Computed values

Compound; Symmetry; Case; Functional; Average volume per atom [Å3/atom]; lab value
beta-germanium nitride; P6_3/m, No. 176; started as P63; PET-OMAD-S (machine-learned potential); 12.4; -
lutetium osmium silicide LuOs2Si2; I4/mmm, No. 139; +3% biaxial strain in the (100) plane; PET-OMat-S (machine-learned potential); 17.1; -
α-cristobalite germanium dioxide; P4_12_12, No. 92; -1.6% biaxial strain in the (110) plane; PBE+D3(BJ); 14.0; unstrained GeO2 (P42/mnm): volume = 9.20 Å³/atom (diffraction)
gallium aluminum arsenide GaAlAs2; P3m1, No. 156; -2% biaxial strain in the (0001) plane; AM05; 22.2; -
gallium aluminum antimonide GaAl6Sb7; I-4m2, No. 119; -0.5% biaxial strain in the (001) plane; PBEsol; 29.1; -
Sn3W2S5Se5; P3m1, No. 156; -; rev-vdW-DF2; 22.5; -
Cd2PI; P3m1, No. 156; +1% uniaxial strain along [11-20]; LDA; 30.3; -
B2 tin telluride; -; -; PET-OMAD-S (machine-learned potential); 27.5; SnTe (Fm-3m): volume = 31.45 Å³/atom (diffraction)
Be4Se3S; P-43m; -3% biaxial strain in the (111) plane; PET-OMat-S (machine-learned potential); 15.8; -
hafnium titanium nitride HfTi6N7; C2/m, No. 12; -0.8% uniaxial strain along [001]; GFN1-xTB (tight binding); 9.2; -
WRuP2Br2; P-6m2; -; rev-vdW-DF2; 19.2; -
tantalum vanadium oxide TaVO5; Pm, No. 6; -; PET-OMAD-S (machine-learned potential); 12.4; TaVO5 (Pnma): volume = 16.19 Å³/atom (diffraction)
SnPb3SeTe3; P4/mmm, No. 123; +0.5% uniaxial strain along [110]; PBEsol; 31.5; -
Ga2AsSb; P3m1, No. 156; -; LDA; 25.3; -
mercury magnesium zinc selenide Hg2MgZn3Se6; P1, No. 1; P1 order with 50% unlike pairs; PBEsol; 25.0; -
damiaoite (In2Pt); -; +1% biaxial strain in the (001) plane; r2SCAN; 22.1; unstrained In2Pt (Fm-3m): volume = 21.48 Å³/atom (diffraction)
GaAl2BNAs3; Amm2, No. 38; -; SevenNet-0 (machine-learned potential); 17.6; -
tungsten titanium molybdenum selenide W2TiMoSe8; Pmm2, No. 25; -1% biaxial strain in the (010) plane; PBE+D3(BJ); 19.7; -
MgHg3Sn2Se8; C2; -; PET-OMAD-S+D3(BJ) (machine-learned potential); 26.0; -
β-quartz silica; -; +1.5% biaxial strain in the (11-20) plane; non-SCC DFTB (tight binding); 13.2; unstrained SiO2 (P6222): volume = 13.23 Å³/atom (diffraction)
molybdenum tungsten nitride MoWN2; P-3m1, No. 164; -; PBE; 10.2; -
GaIn3NAs3; Pmm2, No. 25; -; GFN1-xTB (tight binding); 23.1; -
hafnium zirconium nitride HfZr2N3; P-3m1, No. 164; -0.5% uniaxial strain along [11-20]; PBE; 11.9; -
rock-salt LaAs; Fm-3m; at 1 GPa; LDA; 27.5; LaAs (Fm-3m) at ambient pressure: volume = 29.09 Å³/atom (diffraction)